formula & symmetry & method & volume [Å³/atom] & measured \\
\hline
BeZrSiO5 & P21/c & r²SCAN & 10.1 & - \\
Co$_{2}$Pd$_{2}$Rh & I4/mmm, No. 139 & r²SCAN & 13.4 & - \\
AgCaSb & Pnma, No. 62 & r2SCAN+rVV10 & 24.6 & volume 24.75 Å³/atom (diffraction) \\
CaAlC2 & P-1 & r2SCAN+rVV10 & 13.1 & - \\
Ru$_{3}$Si & P6$_{3}$/mmc, No. 194 & r²SCAN & 13.3 & - \\
BiLaO$_{5}$Ru & Pnma, No. 62 & r2SCAN+rVV10 & 15.4 & - \\
Ba$_{2}$LuO$_{5}$ & P2/c, No. 13 & r²SCAN & 17.1 & - \\
MnTe$_{2}$Ti & C2/m, No. 12 & r2SCAN+rVV10 & 23.7 & - \\
MoO$_{4}$Ta & I4$_{1}$md, No. 109 & r2SCAN+U & 12.0 & - \\
LaSc$_{3}$Si$_{3}$ & Cc, No. 9 & r²SCAN & 21.2 & - \\
LiMnSb & P4/nmm, No. 129 & r2SCANh & 21.7 & - \\
MgSe$_{3}$Zn$_{2}$ & Cmc2$_{1}$, No. 36 & r²SCAN & 23.9 & - \\
Mo$_{2}$P$_{2}$Sb$_{3}$ & P1, No. 1 & r2SCAN+rVV10 & 21.6 & - \\
BiNbO$_{5}$Sr & P2$_{1}$/c, No. 14 & r²SCAN & 14.2 & - \\
MnN$_{4}$VZn$_{3}$ & C2, No. 5 & r²SCAN & 11.9 & - \\
BiCoMn$_{2}$O$_{6}$ & Pca2$_{1}$, No. 29 & r2SCAN+U+rVV10 & 10.9 & - \\